Computed values

formula & symmetry & system & theory & volume per atom [Å^3/atom] & experiment \\
\hline
rhombohedral PbMgSe2 & R-3m & - & DFT (PBEsol) & 24.3 & - \\
sphalerite zinc telluride & - & under an applied pressure of 1 GPa & SevenNet-l3i5+D3(BJ) (machine-learned potential) & 27.8 & ZnTe (F-43m) at ambient pressure: volume 28.08 Å³/atom (diffraction) \\
ZnSe & P63/mmc & - & DFT (PBEsol) & 18.5 & ZnSe (F-43m): volume 22.76 Å³/atom (diffraction) \\
cubic K4H3I & Pm-3m & - & DFT (LDA) & 29.7 & - \\